Simulation summary

Compound; Symmetry; Case; experiment; Method; Remark; Result
Ta2MoIr; Fm-3m, #225; -; -; DFT (PBEsol); without LO-TO splitting; highest optical phonon frequency at Γ 228 cm⁻¹
YCuAu4; R3m; -; -; r2SCAN meta-GGA; -; E_f -0.5 eV per atom
AlNbPt2; P4/mmm, #123; -; -; RPA@r2SCAN; -; E_f -0.8 eV per atom
NaGaGeO4; I-4, #82; -; -; HSE06 hybrid DFT; -; average volume per atom 15 Å^3/atom
WNbS3Te; P3m1, #156; -; -; r2SCAN+D3(BJ); -; "volumetric mass density 6.830 g/cm^3; mean nearest-neighbour distance 2.493 Å; cell length a 3.343 Å; unit-cell edge length c 12.57 Å; mean Nb-site bond distance (CN = 6) 2.473 Å"
ordered CsLaZn0.5Cd0.5Se3; Amm2, #38; -; -; DFT (PBEsol); -; bulk modulus 22 GPa
HfZrZnIn; I4/mmm, #139; -; -; r2SCAN+D3(BJ)-ATM; -; average volume per atom 20 Å^3/atom
ordered Ga0.5Al1.5NAs; P3m1, #156; -; -; r2SCAN+SOC; -; calculated E_gap 0.0 eV
ordered Ba0.5Sr0.5CdSi0.75Ge0.25; I4mm, #107; -; -; PET-OMAD-S (machine-learned potential); -; average volume per atom 26 Å^3/atom
NbRh5; Cmmm, #65; +1.2% biaxial strain in the (001) plane; -; r2SCAN meta-GGA; -; "largest Nb–ligand distance in the first coordination shell 2.735 Å; out-of-plane strain normal to (001) -1.113 %"
BaAlGaB2O7; R3, #146; -; -; DFT (PBEsol); without LO-TO splitting; highest optical phonon frequency at Γ 1280 cm⁻¹
W3S8O; Cmmm, #65; at 6 GPa; -; r2SCAN meta-GGA; -; electronic density of states near the Fermi level (within about 0.4 eV) 0.472 states/eV per atom
SrHfO3; R-3, #148; +1% biaxial strain in the (0001) plane; unstrained SrHfO3 (orthorhombic perovskite, Pnma): static permittivity = 26.2 (300 K, parallel-plate capacitance); DFT (PBEsol); -; static εr 14
AlGaSe5; I-4, #82; at 1.5 GPa; -; r2SCAN meta-GGA; without LO-TO splitting; highest optical phonon frequency at Γ 389 cm⁻¹
CaMg5Sb4; P-3m1, #164; -; -; r2SCAN meta-GGA; -; bulk modulus 45 GPa
Pb7Sn3; C2/m, #12; -; -; DFT (PBEsol); -; electronic density of states near the Fermi level (within about 0.2 eV) 0.497 states/eV per atom
AlTaO4; I41md; -; -; DFT-LDA; doubtful: it includes the strain energy of another functional's geometry; E_f -3.3 eV per atom
ScCo3B2; P6/mmm, #191; +2% uniaxial strain along [11-20]; -; HSE06 hybrid DFT; -; "electronic density of states near the Fermi level (within about 0.2 eV) 0.246 states/eV per atom; total energy per atom referenced to zero strain 3.978 meV atom⁻¹; uniaxial stress σ (positive in tension) 6.769 GPa"
NbRh2Al; Fm-3m, #225; -; -; HSE06 hybrid DFT; -; "electronic density of states near the Fermi level (within about 0.2 eV) 0.981 states/eV per atom; Fermi velocity averaged over the Fermi surface 2.495 10⁵ m/s"
NbFe2In; Fm-3m; -1% biaxial strain in the (110) plane; -; r2SCAN meta-GGA; -; lowest optical phonon frequency at Γ (imaginary shown as negative) 197.3 cm⁻¹
ordered Zr0.25Hf0.75N; I4/mmm, #139; on the lattice of ZrTi3N4; -; DFT (PBEsol); -; "ρab (phonon-limited, 300 K) 6.567 μΩ-cm; ρc (phonon-limited, 300 K) 7.042 μΩ-cm; electron-phonon coupling parameter 0.547; conduction-electron mean free path at 300 K 9.629 nm"
CsKPdICl3; Pm, #6; -; -; r2SCAN meta-GGA; doubtful; electron effective mass 0.99 mₑ
ordered PbSe0.5Te0.5; R-3m, #166; -; PbSe0.5Te0.5 (alloy, Fm-3m): band gap = 0.3 eV (300 K, optical gap); r2SCAN meta-GGA; -; calculated E_gap 0.9 eV
RbBC; P6_3/mmc, #194; -; -; PET-MAD-S 1.6 (machine-learned potential); -; lowest optical phonon frequency at Γ (imaginary shown as negative) 73.69 cm⁻¹
Ga4C3; R-3m, #166; -; -; r2SCAN+D3(BJ)-ATM; -; harmonic average of the effective mass of holes over crystal directions 0.370 mₑ
ordered PbSnS0.5Se1.5; Pmm2, #25; +0.75% uniaxial strain along [010]; -; PET-OMat-S (machine-learned potential); -; lowest optical phonon frequency at Γ (imaginary shown as negative) -94.35 cm⁻¹
LuScV2O8; I-4; -; -; HSE06 hybrid DFT; -; lowest optical phonon frequency at Γ (imaginary shown as negative) 139.6 cm⁻¹
Ga7AlN5As3; P3m1, #156; -4.5% biaxial strain in the (0001) plane; -; HSEsol; -; average volume per atom 14 Å^3/atom
TaTiWSi6; Fmm2, #42; -; -; rSCAN; -; average volume per atom 14 Å^3/atom
ordered CaLaAl1.5Ga0.5Si2; Cm, #8; -; -; HSE06 hybrid DFT; -; average volume per atom 22 Å^3/atom
ordered Nb0.125Ta0.875; P4/mmm, #123; -; -; r2SCAN meta-GGA; -; "volumetric mass density 15.64 g/cm^3; mean nearest-neighbour distance 2.861 Å; cell length a 4.680 Å; unit-cell edge length c 6.589 Å; mean Nb-site bond distance (CN = 8) 2.860 Å"
Si6CSn2Ge3; C2, #5; +1.6% biaxial strain in the (001) plane, other dimensions held; -; r2SCAN meta-GGA; -; lowest optical phonon frequency at Γ (imaginary shown as negative) 82.85 cm⁻¹